Computed values

Compound	Space group	System	Method	Remark	Result	measured
Cu3Zn	P-6m2	-	HSE12s	-	density of states within about 0.2 eV of the Fermi energy 0.224 states/eV per atom; average band velocity magnitude at E_F 12.08 10⁵ m/s	-
NbIrRhPt	Pmmm	-	PBEsol+SOC	-	density of states within about 0.2 eV of the Fermi energy 0.616 states/eV per atom; average band velocity magnitude at E_F 3.972 10⁵ m/s	-
NiSe	R-3m	constrained to the NiTe lattice	HSEsol	-	density of states within about 0.2 eV of the Fermi energy 0.591 states/eV per atom; average band velocity magnitude at E_F 4.808 10⁵ m/s	-
gamma-CuTi-type TiAg	-	sheared by +1.2% between the [100] and [001] axes	DFT-LDA	-	density of states within about 0.2 eV of the Fermi energy 0.515 states/eV per atom; average band velocity magnitude at E_F 3.641 10⁵ m/s	-
RhPt3Zn4	P4/mmm	-	HSE06 hybrid DFT	-	density of states within about 0.2 eV of the Fermi energy 0.135 states/eV per atom; Hill-averaged shear modulus G_H 74.46 GPa; Young's modulus (Voigt–Reuss–Hill average) 197.4 GPa; C11 308.1 GPa; C12 100.2 GPa; C13 156.8 GPa	-
MoNi5	P-62m	-	BEEF-vdW	-	density of states within about 0.2 eV of the Fermi energy 1.223 states/eV per atom	-
MnCoNiIn	F-43m	-	DFT-LDA	-	density of states within about 0.2 eV of the Fermi energy 0.688 states/eV per atom; average band velocity magnitude at E_F 3.479 10⁵ m/s; near-E_F spin polarization -26.11 %; largest on-site spin moment 3.098 μB	-
CrMn2Ga	Fm-3m	+2.4% biaxial strain parallel to (001)	DFT-LDA	-	density of states within about 0.2 eV of the Fermi energy 1.063 states/eV per atom; average band velocity magnitude at E_F 2.441 10⁵ m/s; near-E_F spin polarization -40.23 %; largest on-site spin moment 3.181 μB	-
Pt6In2N	Fm-3m	-	r2SCAN meta-GGA	-	density of states within about 0.2 eV of the Fermi energy 0.599 states/eV per atom	-
TiRuGa	Imma	constrained to the ScRuGa lattice	DFT-LDA	-	density of states within about 0.2 eV of the Fermi energy 1.212 states/eV per atom	-
CoGe	Pnma	-1% biaxial strain parallel to (010)	HSE06 hybrid DFT	-	density of states within about 0.2 eV of the Fermi energy 0.406 states/eV per atom; strain energy E_s 2.387 meV/atom; mean biaxial stress (tension positive) -2.758 GPa	-
TaMo2VSi4	Pmm2	-	DFT (PBEsol)	-	density of states within about 0.2 eV of the Fermi energy 0.583 states/eV per atom; Hill-averaged shear modulus G_H 51.29 GPa; Young's modulus (Voigt–Reuss–Hill average) 141.6 GPa; polycrystalline Poisson's ratio ν (Hill average) 0.380; v_L (polycrystal) 5.851 km/s; transverse sound velocity v_t of the polycrystalline aggregate 2.572 km/s	-
CuAl2-type Ta2Ni	-	+1.5% biaxial strain parallel to (001)	r2SCAN meta-GGA	-	density of states within about 0.2 eV of the Fermi energy 0.870 states/eV per atom; strain energy E_s 9.597 meV/atom; mean biaxial stress (tension positive) 6.478 GPa	-
L21 Co2FeAl	-	-1% biaxial strain parallel to (001)	PBEsol+SOC	-	density of states within about 0.2 eV of the Fermi energy 0.314 states/eV per atom; largest on-site spin moment 2.692 μB; largest absolute orbital contribution to an atom's magnetic moment 0.051 μB	CoFe0.5Al0.5 (Pm-3m): ordered moment = 2.68 μB (film, 10 nm, for Fe, 300 K, XMCD sum rules)
Ti5MoAu2	P-4m2	-	HSE06 hybrid DFT	-	density of states within about 0.2 eV of the Fermi energy 0.571 states/eV per atom	-
Hf2Te	I4/mmm	constrained to the Ti2Te lattice	MS2	-	density of states within about 0.2 eV of the Fermi energy 0.618 states/eV per atom; average band velocity magnitude at E_F 5.611 10⁵ m/s	-
HfSnSe4	P2/m	-	r²SCAN+D3(BJ)	-	density of states within about 0.2 eV of the Fermi energy 0.158 states/eV per atom	-
SrAlF6	Fm-3m	-	WC	-	density of states within about 0.2 eV of the Fermi energy 1.651 states/eV per atom	-
SrIr3Ga2	P6/mmm	-	r2SCAN meta-GGA	doubtful	density of states within about 0.2 eV of the Fermi energy 0.467 states/eV per atom	-
SrRhGe3	I4mm	P = 10 GPa	AM05	-	density of states within about 0.2 eV of the Fermi energy 0.316 states/eV per atom	-
CoN	F-43m	P = 6 GPa	r2SCAN meta-GGA	-	density of states within about 0.2 eV of the Fermi energy 0.701 states/eV per atom; average band velocity magnitude at E_F 5.056 10⁵ m/s	-
ScTaIr2	Pm	-	DFT-LDA	-	density of states within about 0.2 eV of the Fermi energy 0.659 states/eV per atom; average band velocity magnitude at E_F 4.558 10⁵ m/s	-
Sc2GeTe	P63/mmc	uniaxial strain ∥ [11-20]: +3.6%	DFT (PBEsol)	-	density of states within about 0.2 eV of the Fermi energy 0.225 states/eV per atom; strain energy E_s 7.827 meV/atom; σ_uniaxial (tensile > 0) 3.134 GPa	-
ZrAuCu4	F-43m	-0.8% biaxial strain in the (111) plane	r2SCAN meta-GGA	-	density of states within about 0.2 eV of the Fermi energy 0.526 states/eV per atom; strain energy E_s 1.708 meV/atom; mean biaxial stress (tension positive) -2.504 GPa	-
TiPdS2	P-6m2	-	AM05	-	density of states within about 0.2 eV of the Fermi energy 0.762 states/eV per atom; average band velocity magnitude at E_F 2.769 10⁵ m/s	-
CrWN2	Pmm2	-	DFT-LDA	-	density of states within about 0.2 eV of the Fermi energy 0.608 states/eV per atom; average band velocity magnitude at E_F 3.442 10⁵ m/s	-
InAl3N3As	Pm	at 16 GPa	r2SCAN meta-GGA	-	density of states within about 0.2 eV of the Fermi energy 0.038 states/eV per atom	-
RuNi	R-3m	-	r2SCAN meta-GGA	-	density of states within about 0.2 eV of the Fermi energy 1.212 states/eV per atom; average band velocity magnitude at E_F 3.990 10⁵ m/s	-
InB4N3P2	Cm	-	r2SCAN meta-GGA	-	density of states within about 0.2 eV of the Fermi energy 0.156 states/eV per atom	-
Sc3NiCu2	Cmmm	P = 2 GPa	v2-sregTM	-	density of states within about 0.2 eV of the Fermi energy 0.676 states/eV per atom	-
Ti3TaIn2	P4/mmm	P = 5 GPa	HSE06 hybrid DFT	-	density of states within about 0.2 eV of the Fermi energy 0.327 states/eV per atom	-
NiAgSn8	C222	-	HSE06 hybrid DFT	-	density of states within about 0.2 eV of the Fermi energy 0.347 states/eV per atom	-